{"compound": "SRO", "space_group": "#63", "method": "PET-OMAD-S (machine-learned potential)", "V/N [Å3/atom]": 12, "expt.": "SrRuO3 (Pnma): volume = 12.08 Å³/atom (diffraction)"}
{"compound": "tetragonal stannous oxide", "system": "-1.6% (001) biaxial strain", "method": "PBE+D3(BJ)", "ε_⊥ (normal to the (001) plane) [%]": 1.031}
{"compound": "Ta1 W2 Zr1", "space_group": "#10", "method": "SevenNet-0 (machine-learned potential)", "B_0 [GPa]": 181}
{"compound": "S1 Sr2 Te1", "space_group": "#166", "method": "SCAN", "remark": "doubtful: it includes the strain energy of another functional's geometry", "ΔE_f [eV atom⁻¹]": -2.2}
{"compound": "Mg1 O2 Pb1", "space_group": "#99", "system": "constrained to the MgSnO2 lattice", "method": "DFT (LDA)", "electron band mass [mₑ]": 0.36}
{"compound": "Ge3S2Se", "space_group": "P-3m1", "method": "DFT-PBEsol", "remark": "without LO-TO splitting", "highest-frequency Γ mode without LO–TO splitting [cm-1]": 252}
{"compound": "lead(II) selenide", "system": "two-dimensional (2D) nanosheet", "method": "PW91", "electron affinity χ [eV]": 3.3}
{"compound": "SnGeO4", "space_group": "Pnc2", "system": "-3% biaxial strain in the (001) plane", "method": "rigid-ion Morse (force field)", "energy relative to the unstrained structure [meV atom⁻¹]": 28.71, "avg. in-plane stress (+ = tension) [GPa]": -14.65}
{"compound": "Co1 Ni1 Ru1 Si6", "space_group": "#44", "method": "AM05", "remark": "doubtful: it includes the strain energy of another functional's geometry", "ΔE_f [eV atom⁻¹]": -0.5}
{"compound": "BaSrTe2O6", "space_group": "Pm", "system": "+3% biaxial strain in the (001) plane, other dimensions held", "method": "DFT (LDA)", "mean nearest-neighbour distance [Å]": 2.048, "min. O–1NN distance [Å]": 1.886, "distance from O to its farthest first-shell neighbor [Å]": 1.902}
{"compound": "Ag1 Au3 O2", "space_group": "#166", "system": "+1.5% (0001) biaxial strain", "method": "DFT-PBEsol", "remark": "doubtful", "electron band mass [mₑ]": 0.82}
{"compound": "Na2 Nb1 O6 Ta1", "space_group": "#123", "system": "-4.5% (001) biaxial strain", "method": "DFT-PBEsol", "computed VBM–CBM gap [eV]": 1.8}